Task: estimate the PBE+D3(BJ) result for hexagonal SbNbTe4 (space group No. 187) (pressure: 4 GPa).
Answer: dilatation ΔV/V -9.098 %

Task: estimate the DFT (PBE) result for rhombohedral Mn3Co3S8 (space group No. 166) ((0001)-plane biaxial strain: +2.4%).
Answer: lattice constant a 6.886 Å, c-axis length 16.37 Å, density 4.433 g cm⁻³, mean nearest-neighbor separation 2.228 Å, shortest Mn–neighbor distance in the first coordination shell 2.371 Å and longest Mn–neighbour distance in the first coordination sphere 2.375 Å

Q: What does MACE-MPA-0 (machine-learned potential) give for tetragonal Hf3CrC2N2 (space group No. 99)?
A: The average volume per atom is 11 A^3/atom.

Q: What does SevenNet-l3i5 (machine-learned potential) give for tetragonal Pt2Co3Ni3 (space group No. 99)?
A: The shear modulus (VRH average) is 92.52 GPa, the polycrystalline Young's modulus (Hill) is 245.9 GPa, the elastic stiffness constant C11 is 319.6 GPa, the elastic stiffness constant C12 is 211.1 GPa, the elastic stiffness constant C13 is 200.6 GPa and the elastic stiffness constant C33 is 298.5 GPa.

Task: estimate the LAK result for rhombohedral dititanium nitride (space group No. 166) (remark: doubtful: it includes the strain energy of another functional's geometry).
Answer: enthalpy of formation -1.3 eV atom⁻¹
Experiment gives Ti2N (P42/mnm) a formation enthalpy of -397.4 kJ/mol (handbook value quoted as experimental).

Q: What does DFT (PBE) give for monoclinic scandium orthoaluminate (space group No. 12) (uniaxially strained by -3% along [010])?
A: The longest O–neighbour distance in the first coordination sphere is 2.309 Å and the mean strain normal to the load axis is 0.569 %.

Task: estimate the DFT (PBE) result for trigonal In2NAs (space group No. 156) (in the In2NP lattice).
Answer: density of states N(E) averaged over approximately EF ± 0.2 eV 0.162 states/eV per atom and average vF 3.938 10⁵ m/s

Task: estimate the HSEsol result for cubic Ga4PN3 (space group No. 215).
Answer: theoretical VBM–CBM gap 0.6 eV

Task: estimate the DFT (PBE) result for rock-salt YSb (space group Fm-3m).
Answer: average volume per atom 30 A^3/atom
Experiment gives it a volume of 29.28 Å³/atom (diffraction).

Q: What does TPSS give for Y3Ni13B2 (space group P6/mmm) (+1.5% biaxial strain in the (0001) plane)?
A: The net magnetic moment μ is 0.1 μB per atom.
Experimentally, unstrained Y3Ni13B2 (phase not stated) has a saturation moment per atom of 0.0139 μB (5 K, in 5 T, weak ferromagnetism).

Q: What does DFT (PBEsol) give for α-cristobalite SiO2 (space group P41212)?
A: The average volume per atom is 15 A^3/atom.
Experimentally, SiO2 (P41212) has a volume of 14.27 Å³/atom (diffraction).

Q: What does hybrid DFT (HSE06) give for an atomically thin sheet of BiSbSe2Te?
A: The theoretical VBM–CBM gap is 1.3 eV.